[DFT-PBEsol] CoW2Ta3 (Cmmm, no. 65): formation energy = -0.08 eV per atom
[DFT-r2SCAN] MoZr4N4 (I4/m, no. 87): volume = 12.8 Å³ per atom
[r2SCAN+D3(BJ)] GaIn2TeSe2 (Cm, no. 8), [100] axis strained uniaxially by -3%: energy relative to the unstrained cell = 5.472 meV/atom, uniaxial stress, positive in tension = -1.904 GPa
[mTASK] Pb5Si4C3 (Pm, no. 6), at 1 GPa: density of states within about 0.4 eV of the Fermi level = 0.202 states/eV per atom
[HSE06+D3] C10H10O2S2 (C2/c, no. 15), (010) in-plane biaxial strain of -0.75%: lattice constant a = 22.14 Å, lattice constant b = 5.349 Å, lattice constant c = 9.074 Å, density = 1.497 g/cm³, mean distance to the nearest neighbour = 1.180 Å, shortest distance from O to its first shell of neighbours = 1.352 Å; vs observed: C10H10O2S2 (C2/c): a = 22.175, b = 5.392, c = 9.083 Å (single crystal, 153 K, single-crystal X-ray diffraction, on the paper's own axes)
[DFT-r2SCAN] Ga4InPAs4 (R3m, no. 160): lattice constant a = 4.035 Å, lattice constant c = 49.64 Å, density = 5.154 g/cm³, mean distance to the nearest neighbour = 2.443 Å
[PBEsol+U] CrGa2TeO8 (Cmmm, no. 65), (001) in-plane biaxial strain of +2.4%: magnetic moment = 0.17 μB per atom
[DFT-PBEsol] ordered NbS1.5Te0.5, 2D sheet (remark: doubtful): work function = 5.75 eV
[PBEsol+D3(BJ)] Sr3Sb2O8 (R-3m, no. 166), (0001) in-plane biaxial strain of -2%: calculated smallest direct gap = 2.720 eV
[DFT (LDA)] CaSr5O6 (C2/m, no. 12) (remark: doubtful): electron effective mass = 0.50 electron masses
[DFT-PBEsol] ZnIr2Fe (P4/mmm, no. 123): magnetic moment = 0.00 μB per atom
[DFT-r2SCAN] Ni3CoTaZr (Cc, no. 9): formation energy = -0.23 eV per atom
[PET-OMat-S (machine-learned potential)] NiCo8Ir2 (C2/m, no. 12) (remark: without LO-TO splitting): highest zone-center phonon = 250 cm⁻¹
[DFT-r2SCAN] Al3NiCo4 (P4mm, no. 99): formation energy = -0.28 eV per atom
[r2SCAN+D3(BJ)] Ta2PtTe6 (C2/m, no. 12): formation energy = -0.40 eV per atom
[DFT-PBEsol] ordered RbTe0.75Se0.25 (Pm, no. 6), (001) in-plane biaxial strain of -1.5% (remark: doubtful): electron effective mass = 0.82 electron masses